At the DFT (PBEsol) level, a neutral Rb interstitial in Cs2RbAlCl6 in Fm-3m (30-atom cell, from the pure elements) shows an energy of formation of 1.1 eV. At the BLYP level, a Zr<sub>Nb</sub> center in ordered Ta<sub>0.5</sub>Nb<sub>0.5</sub>W in F-43m (substituted fraction x = 1/8) (remark: doubtful: it includes the strain energy of another functional's geometry) shows an energy of substitution of 0.5 eV. At the r2SCAN+SOC level, AlAuTi(11-20) in P-6m2 (film thickness 6.5 Å) shows a density of states within about 0.2 eV of the Fermi energy of 1.043 states/eV per atom. At the r2SCAN+SOC level, a neutral Sb<sub>i</sub> center in RhLaSb<sub>2</sub> in C2/m (32-site supercell) shows a density of states within about 0.4 eV of the Fermi energy of 0.517 states/eV per atom. According to DFT (r2SCAN), the (110) surface of Ni4Si in I4/m (15.3 Å film) has a density of states within about 0.2 eV of the Fermi energy of 1.188 states/eV per atom. According to DFT (LDA), a neutral V<sub>Cs</sub> center (site 1 of 3) in ordered Cs<sub>1.5</sub>K<sub>0.5</sub>S in P-4m2 (24 atoms per supercell, pure elements as reference) (remark: doubtful: it includes the strain energy of another functional's geometry) has an energy of formation of 2.7 eV. At the hybrid DFT (HSE06) level, an Al<sub>Ga</sub> center (site 2 of 3) in Ga<sub>5</sub>In<sub>2</sub>Sb<sub>7</sub> in I-4m2 (substituted fraction x = 1/10) (remark: doubtful: it includes the strain energy of another functional's geometry) shows an energy of substitution of -0.1 eV. According to PBEsol+DMFT, VTa<sub>2</sub>O<sub>6</sub>(010) in C2/m (film thickness 5.6 Å) has a maximum PM-phase persistent d-shell moment of 2.943 μ_B and a maximum equal-time d-shell moment of 3.027 μ_B. According to DFT (PBEsol), L21 InPd<sub>2</sub>Ti(110) (film thickness 9.0 Å) has a work function φ of 4.3 eV. At the DFT (r2SCAN) level, the (100) surface of La2Ni2Ga in Cmmm (7.9 Å film) shows a mean nearest-neighbor separation of 2.514 Å, an extent of the slab's atomic coordinates along the surface normal of 6.350 Å and a shortest interatomic contact of 2.388 Å. At the HSE06+D3(BJ) level, a neutral Si<sub>i</sub> center in SiCl<sub>2</sub> in Pnma (24-site supercell) shows a theoretical width of the largest electronic gap close to E<sub>F</sub> of 2.405 eV and a theoretical highest occupied to lowest unoccupied eigenvalue gap of 2.405 eV. At the DFT (r2SCAN) level, Ni<sub>8</sub>Ti(100) in I4/mmm (film thickness 11.1 Å) shows a mean nearest-neighbor separation of 2.443 Å, an extent of the slab's atomic coordinates along the surface normal of 9.864 Å and a shortest interatomic contact of 2.390 Å. According to SevenNet-0+D3(BJ) (machine-learned potential), Bi<sub>2</sub>Te<sub>2</sub>Se in Cm has a bulk elastic modulus of 36 GPa. In the lab, Bi2Te2Se (alloy, R-3m) shows a bulk modulus of 38.3 GPa (synchrotron powder diffraction). According to HISS, Ni<sub>3</sub>Fe<sub>2</sub>Mn in P4/nmm has a theoretical VBM–CBM gap of 0.0 eV. At the DFT (r2SCAN) level, the (100) surface of rutile VO2 in P42/mnm (6.8 Å film) shows a specific surface energy of 0.8 J m-2. According to DFT (r2SCAN), ordered YTe<sub>0.5</sub>S<sub>0.5</sub>(11-20) in R3m (film thickness 9.9 Å) has a work function φ of 3.2 eV. According to r2SCAN+D3(BJ), a neutral Te<sub>i</sub> center in RuSrTeO<sub>6</sub> in P312 (27-site supercell) has a net spin magnetisation per cell of 4 μ_B and a largest on-site spin moment of 1.233 μ_B. According to DFT (r2SCAN), Zr<sub>7</sub>C<sub>3</sub>N<sub>4</sub> in Cm has a density of states within about 0.4 eV of the Fermi energy of 0.228 states/eV per atom. At the rMGGAC level, AgNiCo<sub>3</sub>Nb in R3m shows a total magnetic moment per atom of 0.6 μ_B/atom. According to DFT (r2SCAN), a neutral O vacancy (site 1 of 2) in K2PbCr2O8 in R-3m (26-atom cell) has a net spin magnetisation per cell of 2 μ_B. According to MACE-MPA-0 (machine-learned potential), a neutral V<sub>Te</sub> center (site 3 of 7) in Zn<sub>6</sub>MgTe<sub>7</sub> in R3m (42 atoms per supercell, pure elements as reference) has an energy of formation of 3.3 eV. At the DFT (PBEsol) level, a slab cut parallel to the (101) plane of RhNb (~11 Å thick, outermost Nb replaced by Ta) shows a mean nearest-neighbor separation of 2.645 Å, a height difference Δz between the highest and lowest atoms of 9.218 Å and a nearest-neighbour distance from a substitution site to the rest of the slab of 2.620 Å. According to DFT (r2SCAN), RhMnP in P-62m has a density of states within about 0.4 eV of the Fermi energy of 0.432 states/eV per atom, a spin polarization near the Fermi level of -34.75 % and a largest on-site spin moment of 3.636 μ_B. According to vdW-DF-cx, a neutral V<sub>O</sub> center (4-fold site) in TcSrO<sub>3</sub> in Imma (30 atoms per supercell, pure elements as reference) (remark: doubtful: it includes the strain energy of another functional's geometry) has an energy of formation of 4.4 eV. According to hybrid DFT (HSE06), a (010) film of ScPdAu4 (about 9 Å thick (on the ordered crystal's own axes), with Cu for the outermost Au) has a theoretical VBM–CBM gap of 0.0 eV. At the PBEsol+SOC level, a slab cut parallel to the (001) plane of PdSr<sub>2</sub> (roughly 10 angstroms thick) shows a work function φ of 2.4 eV. According to PBEsol+DMFT, the (10-10) surface of NbCoP in P-62m (5.2 Å film) has a maximum PM-phase persistent d-shell moment of 0.412 μ_B, a maximum equal-time d-shell moment of 1.808 μ_B and a m*/m<sub>band</sub> of 1.422. At the hybrid DFT (HSE06) level, Ir<sub>3</sub>Ti<sub>2</sub>Ca(110) in P4/mmm (film thickness 8.6 Å) (remark: doubtful: it includes the strain energy of another functional's geometry) shows a specific surface energy of 2.0 J m-2. At the DD-r2SCANH level, a Mo<sub>Ta</sub> center in wolframite-type TaScO<sub>4</sub> (substituted fraction x = 1/4) shows a theoretical highest occupied to lowest unoccupied eigenvalue gap of 2.703 eV, a net spin magnetisation per cell of 1 μ_B and a largest on-site spin moment of 0.856 μ_B. According to PET-OMat-S (machine-learned potential), a Ni<sub>Mg</sub> center in Mg<sub>3</sub>N<sub>2</sub> in Ia-3 (substituted fraction x = 1/24) has an energy of substitution of 2.9 eV. According to HISS, NbTiGe(101) in P4/nmm (film thickness 9.7 Å) (remark: doubtful: it includes the strain energy of another functional's geometry) has a specific surface energy of 2.7 J m-2. At the DFT (r2SCAN) level, Ga<sub>2</sub>Ni<sub>2</sub>ScLu<sub>3</sub> in I4mm shows a cell volume per atom of 19 A^3/atom.